Simulation summary

Compound	Space group	experiment	Theory	Result
CaRh6As4	P-6m2	-	PBE	shear elastic modulus 61 GPa; Young's modulus 163 GPa
tetragonal Ac2MnNiO6	I4/m	-	r2SCAN+U	largest site-resolved magnetic moment 2.75 μ_B; μ_0M_s 0.48 T
K4BaO3	Cm	-	r2SCAN	V/N 23.5 Å3/atom
Li4Al3Hf3O12Cl	P-43n	-	r2SCAN	net magnetic moment μ 0.00 μ_B/atom
hexagonal PtY2Si3	P6/mmm	-	r2SCAN	shear elastic modulus 74 GPa; Young's modulus 184 GPa
tetragonal Al4ZnCoTi	P4/mmm	-	r2SCAN	mass per unit volume 4.50 g/cm3; energy relative to competing phases 2 meV/atom; cohesion energy 4.03 eV per atom; DOS at the Fermi level 0.38 per eV per atom
triclinic MgSiH2F8	P-1	-	r2SCAN+rVV10	net magnetic moment μ 0.00 μ_B/atom
epsilon-bismuth trioxide	-	Bi2O3 (β, tetragonal, P-421c): band gap = 2.58 eV	HSE06	computed smallest direct band-gap energy Eg,dir 3.32 eV
orthorhombic PtPdTa	Ama2	-	r2SCAN	mass per unit volume 16.74 g/cm3; energy relative to competing phases -24 meV/atom; cohesion energy 6.58 eV per atom; DOS at the Fermi level 0.37 per eV per atom
CsSnCl3	R-3c	CsSnCl3 (phase not stated): optical gap = 2.88 eV (optical transmission)	PBE	computed band gap Eg 3.70 eV
orthorhombic TeSe2	P2_12_12	-	r2SCAN+D3	ΔEf 0.00 eV per atom
orthorhombic TlPt4Rb	Cmmm	-	r2SCAN	mass per unit volume 13.16 g/cm3; energy relative to competing phases 32 meV/atom; DOS at the Fermi level 0.36 per eV per atom
Cr-jarosite KCr3S2O14H6	-	ordered moment = 1.1 μB (jarosite, for Cr)	r2SCAN+U	largest site-resolved magnetic moment 2.43 μ_B
tetragonal manganese(II) selenide	P4/nmm	-	r2SCAN	largest site-resolved magnetic moment 4.11 μ_B; μ_0M_s 0.00 T; ferromagnetic stabilization energy relative to the lowest competing magnetic order -352.6 meV per magnetic atom
LaCrOS2	Pnma	volume = 17.41 Å³/atom (diffraction)	r2SCAN	V/N 17.7 Å3/atom
monoclinic CuNiTe2O6	P2_1/c	-	r2SCAN+U	ΔEf -1.08 eV per atom